DFT results

r²SCAN run on AuNaSe2 (No. 14) finished: mean atomic volume = 24.3 A^3/atom [measured: volume 23.74 Å³/atom (diffraction)]
r²SCAN run on GaIn2Ti5 (No. 139) finished: mean atomic volume = 17.8 A^3/atom
r²SCAN run on Pt2Si3 (No. 62) finished: mean atomic volume = 16.0 A^3/atom
r²SCAN run on CaCuGa (No. 44) finished: mean atomic volume = 19.4 A^3/atom
r²SCAN run on CeOS2Sn (No. 129) finished: mean atomic volume = 20.6 A^3/atom
r²SCAN run on Ag2CuLa2 (No. 38) finished: mean atomic volume = 24.6 A^3/atom
r²SCAN run on AuGe4La2Ni3 (No. 115) finished: mean atomic volume = 17.9 A^3/atom
r2SCAN+U run on La2Mn3O14Sb3 (No. 12) finished: mean atomic volume = 12.7 A^3/atom